Calculated properties

We ran PBEsol on orthorhombic TlO4Br(001) in Pnma (film 11.4 angstroms in thickness) and found that its surface energy is 0.1 J/m^2.
When Mo at the Hf position in cubic Ba2YHfO6 in Fm-3m (1 out of 4) is calculated with optB86b-vdW, the D(E) averaged from about 0.4 eV below to about 0.4 eV above E_F is 0.635 states/eV per atom, the cell spin magnetic moment is 0.037 Bohr magnetons and the maximum local spin moment is 0.002 Bohr magnetons.
We ran r2SCAN on tetragonal Sc4Ni5Zn in P4/mmm and found that its unit-cell edge length a is 3.123 Å, its c-axis lattice parameter is 15.15 Å, its mass per unit volume is 6.053 g/cm3, its average distance from each atom to its closest neighbor is 2.653 Å and its minimum interatomic distance is 2.514 Å.
We ran PBEsol on orthorhombic SrZnOTe(100) in Cmc2_1 (film 10.6 angstroms in thickness) and found that its computed energy band gap is 2.1 eV.
When Ga at the Al position (next to 6 Al, 4 Fe and 4 Ni) in tetragonal Fe2NiAl3 in P4/mmm (1 out of 12) is calculated with MACE-MPA-0 (machine-learned potential), the substitution energy E_sub is 0.5 eV.
When a neutral missing Sc atom (next to 2 As, 3 Bi and 1 Sb) in monoclinic ordered Sc2As0.5Sb0.5Bi in P2/m (32-atom supercell, referenced to the pure elements) is calculated with SevenNet-l3i5 (machine-learned potential), the defect formation energy is 2.8 eV.
We ran mBEEF on orthorhombic Au4Si(110) in C222_1 (film 14.0 angstroms in thickness) and found that its E_vac − E_F is 5.2 eV.
We ran PBEsol+SOC on Cr at the Hg position in cinnabar (HgS) in P3_221 (1 out of 12) and found that its cell spin magnetic moment is 3.991 Bohr magnetons, its maximum local spin moment is 3.479 Bohr magnetons and its magnitude of the largest atomic orbital magnetic moment is 0.039 Bohr magnetons.
When In2Te5 (C2/c) is measured, the volume is 35.19 Å³/atom (diffraction). When In2Te5 in C2/m is calculated with rVV10, the mean atomic volume is 36 A^3/atom.
We ran r²SCAN+D3(BJ) on a sheet of InGaS2Se in Cmc21 (1 layer) and found that its enthalpy of formation is -0.8 eV/atom.
We ran PBEsol on stannite-type CuZn2InS4(100) (film 10.8 angstroms in thickness) and found that its electron affinity χ is 3.7 eV.
When the (001) surface of Na3Ca2BiO6 in Fddd (14.9 Å film) is calculated with LDA (remark: doubtful: it includes the strain energy of another functional's geometry), the surface energy is 1.2 J/m^2.